NaGaH4 (space group P6222); r2SCAN; atomic volume 15.0 Å³/atom; vs observed: NaGaH4 (Cmcm): volume 13.32 Å³/atom (diffraction)
AgCl3 (space group P-3m1); PBE; atomic volume 34.2 Å³/atom
MgSiSr (space group Pnma); r2SCAN; atomic volume 25.4 Å³/atom
CoFe$_{2}$Mn (space group Fm$\bar{3}$m); PBE; atomic volume 11.4 Å³/atom
As$_{2}$BaLi$_{2}$ (space group Immm); HSEsol; atomic volume 21.8 Å³/atom
AgFe$_{2}$O$_{4}$ (space group R3m); r2SCAN; atomic volume 11.6 Å³/atom
Mn$_{5}$O$_{8}$Rb$_{2}$ (space group C2); r2SCAN; atomic volume 15.7 Å³/atom
Cr$_{3}$O$_{12}$Y$_{2}$ (space group I$\bar{4}$), NM calculation; r²SCAN+U; atomic volume 24.9 Å³/atom
CsCaAlF6 (space group F-43m); HSE06; atomic volume 16.1 Å³/atom
N$_{2}$ZnZr (space group P6$_{3}$mc); r²SCAN+rVV10; atomic volume 12.2 Å³/atom
PbMnO3 (space group Pm-3m); r2SCAN; atomic volume 11.2 Å³/atom
B$_{2}$KOs$_{2}$ (space group I4/mmm); r2SCAN; atomic volume 18.5 Å³/atom
Sr4Rh3 (space group I-43d); r2SCAN; atomic volume 26.9 Å³/atom
Br$_{2}$ClGe (space group C2/m); r²SCAN+D4; atomic volume 34.0 Å³/atom
N$_{2}$SZr$_{2}$ (space group P6$_{3}$/mmc); PBE; atomic volume 14.7 Å³/atom; vs observed: volume 14.47 Å³/atom (diffraction)
I$_{8}$PoPt (space group C2); r²SCAN+rVV10; atomic volume 39.1 Å³/atom